Crystal & Space group & Case & Functional & Calculated minimum vertical band gap [eV] & experiment \\
\hline
CdHgZnS3 & P3m1 & - & GW (G0W0 from PBE) & 1.158 & - \\
K2WO4 & Fd-3m & - & HSE06@PBE & 6.460 & - \\
Cd2SeTe & No. 156 & at 4 GPa & HSE06@PBE & 1.105 & - \\
AlGaInP3 & No. 186 & - & LDA & 0.898 & - \\
CdO6Si2Zn & No. 146 & +3% uniaxial strain along [1-100] & PBE+D3(BJ) & 3.006 & - \\
GeO8Si3 & No. 10 & +2% biaxial strain in the (001) plane & LDA & 2.885 & - \\
CsKMgSe2 & P-4m2 & at 3 GPa & HSE06@PBE & 3.019 & - \\
AlInN2 & No. 156 & +3% uniaxial strain along [0001] & HSE06@PBE & 1.067 & Al0.5In0.5N (alloy, wurtzite, P63mc): optical gap = 2.56 eV (film, sputtered on sapphire, degenerate n-type 10^20-10^21 cm-3, Burstein-Moss shifted) \\
TiO2 (titania) & No. 154 & +0.8% biaxial strain in the (0001) plane & rev-vdW-DF2 & 3.392 & unstrained TiO2 (anatase, I41/amd): smallest direct gap = 3.98 eV (experiment quoted from earlier work) \\
Nb2SnO6 & P-3m1 & - & LDA & 1.264 & - \\
rutile SnO2 & P42/mnm & +0.8% biaxial strain in the (001) plane & LDA & 0.789 & unstrained SnO2 (rutile, P42/mnm): band gap = 3.8 eV (powder, UV-vis-NIR diffuse reflectance) \\
Na5Cl4Br & I4/mmm & on the lattice of Ag5Cl4Br & PBEsol & 4.965 & - \\